Computed values

A tin-on-gallium substitution (Sn_Ga) in trigonal InGaPSb (P3m1) (ε_biaxial = +2%, strain plane (0001) in the ordered-cell basis, doping level 1/9) was studied in PBEsol, where its density of states within about 0.4 eV of the Fermi level equals 0.198 states/eV per atom.

Within PET-OMat-S (machine-learned potential), a neutral tellurium vacancy defect (v_Te) (next to 6 Sb) in rhombohedral GeSb2SeTe3 (R3m) (biaxially strained by -1.5% in the (0001) plane (ordered-cell indices), supercell of 28 atoms, chemical potentials of the pure elements) (remark: doubtful: it includes the strain energy of another functional's geometry) is found to have a formation energy of 1.40 eV.

a hcp cobalt(10-10) slab (10.8 Å thick) was studied in PBE, where its density of states within about 0.2 eV of the Fermi level equals 0.945 states/eV per atom, its spin polarisation near the Fermi level equals -68.61 % and its largest spin moment on one atom equals 1.845 μB.

A gallium-on-germanium substitution (Ga_Ge) (site 2 of 4) in orthorhombic Ge2Si3 (Imm2) (1/12 substitution) was studied in PBEsol (remark: doubtful), where its substitution energy equals 0.53 eV.

Within PBE, neutral aluminum on the scandium site (Al_Sc) (site 2 of 2) in monoclinic Sc2YAlO6 (Cm) (30-atom host supercell, chemical potentials taken from the elemental phases) (remark: doubtful: it includes the strain energy of another functional's geometry) is found to have a formation energy of 1.74 eV.

Within HSE06@PBE, β-K2SO4-type barium orthosilicate is found to have a calculated widest gap near the Fermi level of 6.598 eV and a calculated gap between filled and empty levels of 6.598 eV.

Within PBEsol, rhombohedral Si2GeSn (R3m) (remark: doubtful) is found to have a density of states within about 0.2 eV of the Fermi level of 0.067 states/eV per atom.

As measured, WSi2 (I4/mmm) has a work function of 4.62 eV. Within PBE, an alpha-tungsten disilicide(1 0 1) slab (8.9 Å thick) is found to have a work function of 5.15 eV.

Within LDA, a (1 0 0)-oriented surface of orthorhombic TiSi (titanium monosilicide) (Cmmm) (3.6 Å thick) (remark: doubtful: it includes the strain energy of another functional's geometry) is found to have a surface energy of 2.02 J/m2.

Within PBE+D3, an indium-on-cadmium substitution (In_Cd) in NaCl-type cadmium sulphide (1/16 substitution) (remark: doubtful: it includes the strain energy of another functional's geometry) is found to have a substitution energy of -0.29 eV.

As measured, HAlO2 (Pnma) has a volume of 7.37 Å³/atom (diffraction). diaspore (HAlO2) (Pnma) was studied in MACE-MPA-0 (machine-learned potential), where its volume equals 7.6 Å³/atom.

Experimentally, MgO (Fm-3m) has an ionisation energy of 9.1 eV (UPS). Within PBE, a (0 0 1)-oriented surface of cubic MgO (magnesia) (Fm-3m) (4.2 Å thick) is found to have an ionization energy of 5.27 eV.

Within HSE06@PBE, a 2D form of rhombohedral In2SeS (R3m) (2-layer slab) is found to have a calculated smallest direct gap of 1.906 eV.

P substituting for O in CdO (Fm-3m) (1 in 16) was studied in vdW-DF-C09 (remark: doubtful: it includes the strain energy of another functional's geometry), where its substitution energy equals 4.56 eV.

Within LDA, Cl substituting for S in Cd2SSe (P4/mmm) (1 in 8) (remark: doubtful: it includes the strain energy of another functional's geometry) is found to have a substitution energy of -0.89 eV.

Within PBEsol, a rutile vanadium dioxide(1 0 0) slab (P42/mnm) (6.8 Å thick) is found to have a density of states within about 0.2 eV of the Fermi level of 0.428 states/eV per atom and a spin polarisation near the Fermi level of 74.57 %.

In the lab, SiO2 (amorphous) shows an ionisation energy of 9.4 eV. A (0 1 0)-oriented surface of orthorhombic SiO2 (silicon dioxide) (Pna21) (10.7 Å thick) was studied in HSE06@PBE, where its ionization energy equals 9.47 eV.

Within r2SCAN, a neutral Mo vacancy in TiMoC2 (R-3m) (28-atom cell, from the pure elements) is found to have a formation energy of 4.03 eV.

orthorhombic TiSnF8 (Cmmm) was studied in PBE+D3(BJ), where its mean electronic relative permittivity equals 2.641 and its long-wavelength refractive index (mean over directions) equals 1.625.

A 2D form of Ga3SbTe6 was studied in PBE0@PBE, where its calculated band gap equals 1.27 eV.

orthorhombic Ru2Si (Pnma) was studied in PBE, where its density of states within about 0.4 eV of the Fermi level equals 0.774 states/eV per atom.

Within PBEsol, SnZn3Hf4O12 (Im-3) is found to have a formation energy of -2.65 eV/atom.

A neutral Sn-on-Te antisite in Sn4S4SeTe3 (R3m) (24-atom cell) was studied in LDA, where its density of states within about 0.4 eV of the Fermi level equals 0.358 states/eV per atom.

a rhombohedral LiCrSSe(11-20) slab (R3m) (7.2 Å thick) was studied in r2SCAN, where its largest spin moment on one atom equals 3.151 μB.

Within PBE, L10 NiPd (P4/mmm) is found to have a net magnetic moment of 0.51 μB/atom.

Within revPBE+D3(BJ), a tetragonal K2HgO2(1 0 0) slab (I4/mmm) (7.8 Å thick) is found to have an ionization energy of 2.62 eV.

Within PBEsol, tetragonal Ir2NiSi6 (I4/mmm) is found to have a volume of 14.5 Å³/atom.

A neutral ruthenium vacancy defect (v_Ru) in B2 RuGa (Pm-3m) (32-atom supercell, Ru-rich conditions) was studied in PBEsol (remark: doubtful: it includes the strain energy of another functional's geometry), where its formation energy equals 0.78 eV.

Within rev-vdW-DF2, neutral fluorine at an interstitial site (F_i) in hexagonal MoSeTe (P-6m2) (24-atom host supercell, chemical potentials taken from the elemental phases) is found to have a formation energy of -0.57 eV.

Within PET-OMat-S (machine-learned potential), orthorhombic TaNbP2 (Imm2) is found to have a lowest optical phonon at the zone centre (negative if imaginary) of 156.5 cm⁻¹.

Within PBE+D3(BJ), a tetragonal SrGa4(1 0 0) slab (I4/mmm) (6.6 Å thick) (remark: doubtful: it includes the strain energy of another functional's geometry) is found to have a surface energy of 0.92 J/m2.

A (110) film of Ta (about 14 Å thick, with Ti for the outermost Ta) was studied in PBEsol, where its density of states within about 0.2 eV of the Fermi level equals 1.548 states/eV per atom, its spin polarisation near the Fermi level equals 4.01 % and its largest spin moment on one atom equals 0.478 μB.